Calculated properties

Formula	Symmetry	Case	Theory	Remark	Result	observed
K₃TeH	Pm3̄m, #221	S_Te, 1 in 8	DFT-HSE06	-	theoretical maximum bandgap in the neighbourhood of the Fermi energy 3.904 eV; theoretical energy of the lowest unoccupied state relative to the highest occupied state 3.904 eV	-
Cs₂LiBi	Cmcm, #63	Sn_Bi, 1 in 8	GW (G0W0 from r2SCAN)	doubtful: the step to a band edge, which was taken from another method's bands, may not hold here	theoretical maximum bandgap in the neighbourhood of the Fermi energy 0.733 eV; theoretical energy of the lowest unoccupied state relative to the highest occupied state 0.733 eV	-
Hf2ZrTiSe8	P1	-	HSE06+D3(BJ)	-	theoretical maximum bandgap in the neighbourhood of the Fermi energy 0.735 eV; theoretical energy of the lowest unoccupied state relative to the highest occupied state 0.735 eV	-
perovskite YGaO₃	Pnma, #62	C_O (4-fold site), 1 in 24	DFT-HSE06	-	theoretical maximum bandgap in the neighbourhood of the Fermi energy 2.522 eV; theoretical energy of the lowest unoccupied state relative to the highest occupied state 2.522 eV; total magnetic moment per cell 2 Bohr magnetons; maximum spin magnetic moment on a single atom 1.095 Bohr magnetons	-
Hg₅Zn₂Se₂Te₅	Cm, #8	Cd_Hg (site 5 of 5), 1 in 15	r2SCAN50	-	theoretical maximum bandgap in the neighbourhood of the Fermi energy 2.091 eV; theoretical energy of the lowest unoccupied state relative to the highest occupied state 2.091 eV	-
lead zirconium oxide (PbZrO₃)	Pbam, #55	Ag_Pb (8-fold site), 1 in 8	DFT-HSE06	-	theoretical maximum bandgap in the neighbourhood of the Fermi energy 3.119 eV; theoretical energy of the lowest unoccupied state relative to the highest occupied state 0.772 eV; total magnetic moment per cell 1 Bohr magnetons; maximum spin magnetic moment on a single atom 0.237 Bohr magnetons	-
Li3RuO4	P2/c	-	GW (G0W0 from r2SCAN)	-	theoretical maximum bandgap in the neighbourhood of the Fermi energy 2.562 eV; theoretical energy of the lowest unoccupied state relative to the highest occupied state 2.562 eV	-
Na₃InP₂O₈	C2/m, #12	Si_P, 1 in 8	r2SCAN0	doubtful	theoretical maximum bandgap in the neighbourhood of the Fermi energy 3.557 eV	-
strontium tetraborate (SrB₄O₇)	Pmn2₁, #31	F_O (site 3 of 4), 1 in 28	DD-r2SCANH	-	theoretical maximum bandgap in the neighbourhood of the Fermi energy 5.203 eV; theoretical energy of the lowest unoccupied state relative to the highest occupied state 5.055 eV; total magnetic moment per cell 1 Bohr magnetons; maximum spin magnetic moment on a single atom 0.227 Bohr magnetons	undoped SrB4O7 (orthorhombic Pmn21): optical gap = 10.33 eV (optical absorption edge)
K₃NbSe₂Te₂	Fmm2, #42	As_Te, 1 in 8	DSH	doubtful	theoretical maximum bandgap in the neighbourhood of the Fermi energy 1.602 eV	-
GeSi₁₁	R3, #146	-	DFT-HSE06	-	theoretical maximum bandgap in the neighbourhood of the Fermi energy 0.955 eV; theoretical energy of the lowest unoccupied state relative to the highest occupied state 0.955 eV	-
Sc2I3	C2/m	Ti substituting for Sc (4-fold site), 25% Ti	r2SCANh	-	theoretical maximum bandgap in the neighbourhood of the Fermi energy 0.894 eV; theoretical energy of the lowest unoccupied state relative to the highest occupied state 0.894 eV; total magnetic moment per cell 1 Bohr magnetons; maximum spin magnetic moment on a single atom 1.090 Bohr magnetons	-